| Formula | Space group | System | Functional | Result | experimental value |
|---|---|---|---|---|---|
| ordered AlP₀.₆As₀.₄ | R3m, no. 160 | lattice fixed to that of Ga₅P₃As₂ | r²SCAN | electron effective mass m* 0.32 m0 | - |
| anatase-type SnO2 | I41/amd | - | PBEsol | average volume per atom 13.8 Å³/atom | SnO2 (P42/mnm): volume = 11.91 Å³/atom (diffraction) |
| pyrochlore Nd₂Ir₂O₇ | - | +3% biaxial strain parallel to (001) | SevenNet-l3i5 (machine-learned potential) | average volume per atom 13.4 Å³/atom | - |
| Ge3Si3N8 | Cc | -1% biaxial strain in the (100) plane | WC | calculated direct band gap 3.517 eV | - |